Calculated properties

Ca₃AsN [Pnma] / DFT (r2SCAN) (remark: without LO-TO splitting) / top zone-centre optical mode: 502 cm-1
double perovskite Sr₂LuNbO₆ / DFT (r2SCAN) (remark: without LO-TO splitting) / top zone-centre optical mode: 792 cm-1
Ca₂BN₂(N₃) [C2/m] / DFT (r2SCAN) (remark: without LO-TO splitting) / top zone-centre optical mode: 2150 cm-1
CdGeP₂S₆ [R3] / r2SCAN+D4 (remark: without LO-TO splitting) / top zone-centre optical mode: 576 cm-1
TlGaSn2Se6 [P1] / r2SCAN+rVV10 (remark: without LO-TO splitting) / top zone-centre optical mode: 256 cm-1
Li₂ZnF₄ [I-42m] / DFT (r2SCAN) (remark: without LO-TO splitting) / top zone-centre optical mode: 509 cm-1
NaSbSe₂ [Fd-3m] / DFT (r2SCAN) (remark: without LO-TO splitting) / top zone-centre optical mode: 186 cm-1
LiTlO₂ [R-3m] / DFT (r2SCAN) (remark: without LO-TO splitting) / top zone-centre optical mode: 443 cm-1
ZrVO₃(PO₄) [P-3] / DFT (r2SCAN) (remark: without LO-TO splitting) / top zone-centre optical mode: 1152 cm-1
Te₃O₅F₂ [P2₁] / r2SCAN+rVV10 (remark: without LO-TO splitting) / top zone-centre optical mode: 795 cm-1
alphaII-oxovanadium(V) phosphate / DFT (r2SCAN) (remark: without LO-TO splitting) / top zone-centre optical mode: 1170 cm-1
OsSbP [Pmn2₁] / DFT (r2SCAN) (remark: without LO-TO splitting) / top zone-centre optical mode: 449 cm-1
Cs2Te2S [P21] / r2SCAN+rVV10 (remark: without LO-TO splitting) / top zone-centre optical mode: 314 cm-1
SrAs [P-62m] / r2SCAN+rVV10 (remark: without LO-TO splitting) / top zone-centre optical mode: 238 cm-1
CuNbCl6 [R-3] / DFT (r2SCAN) (remark: without LO-TO splitting) / top zone-centre optical mode: 360 cm-1
KBF₄ (potassium borofluoride) [F-43m] / r2SCAN+rVV10 (remark: without LO-TO splitting) / top zone-centre optical mode: 1084 cm-1
NaYS₂ (sodium yttrium sulfide) [R-3m] / DFT (r2SCAN) (remark: without LO-TO splitting) / top zone-centre optical mode: 278 cm-1; vs lab value: highest zone-centre phonon = 279 cm⁻¹ (powder, Raman)
KAg2PS4 [I-42m] / DFT (r2SCAN) (remark: without LO-TO splitting) / top zone-centre optical mode: 523 cm-1
RbLiPdAs₂ [Cmcm] / DFT (r2SCAN) (remark: without LO-TO splitting) / top zone-centre optical mode: 291 cm-1
SrSb₂S₄ [R-3m] / r2SCAN+rVV10 (remark: without LO-TO splitting) / top zone-centre optical mode: 283 cm-1
Na₂TeO₃ (sodium tellurate(IV)) [Cm] / DFT (r2SCAN) (remark: without LO-TO splitting) / top zone-centre optical mode: 675 cm-1
Li₄(CN₂)F₂ [Pmna] / hybrid DFT (HSE06) (remark: without LO-TO splitting) / top zone-centre optical mode: 2060 cm-1
α-NaFeO2-type potassium bismuth disulfide / r2SCAN+rVV10 (remark: without LO-TO splitting) / top zone-centre optical mode: 258 cm-1
KCu₂NbS₄ [P2] / r2SCAN+rVV10 (remark: without LO-TO splitting) / top zone-centre optical mode: 439 cm-1